{"formula": "Ba3CaSb2O9", "sg": "P-3m1", "xc": "r2SCAN", "average Ba Bader charge [e]": 1.59, "average Ca Bader charge [e]": 1.57, "average Sb Bader charge [e]": 3.01, "average O Bader charge [e]": -1.37}
{"formula": "Sc2HfInC", "sg": "P4/mmm", "xc": "r2SCAN", "3d orbital population per Sc atom (occupied states)": 1.8, "centroid of the occupied Sc 3d PDOS (E_F = 0) [eV]": -2.26, "5d orbital population per Hf atom (occupied states)": 2.9, "centroid of the occupied Hf 5d PDOS (E_F = 0) [eV]": -2.53, "5s orbital population per In atom (occupied states)": 1.2, "centroid of the occupied In 5s PDOS (E_F = 0) [eV]": -6.29}
{"formula": "Mn2(AsO4)(OH)", "sg": "Pnnm", "xc": "r2SCAN+U", "cell volume per atom [Å^3/atom]": 13.1, "lab value": "volume = 13.04 Å³/atom (293 K, diffraction)"}
{"formula": "Hf3PN", "sg": "Cmcm", "xc": "r2SCAN", "E_form [eV/atom]": -1.47}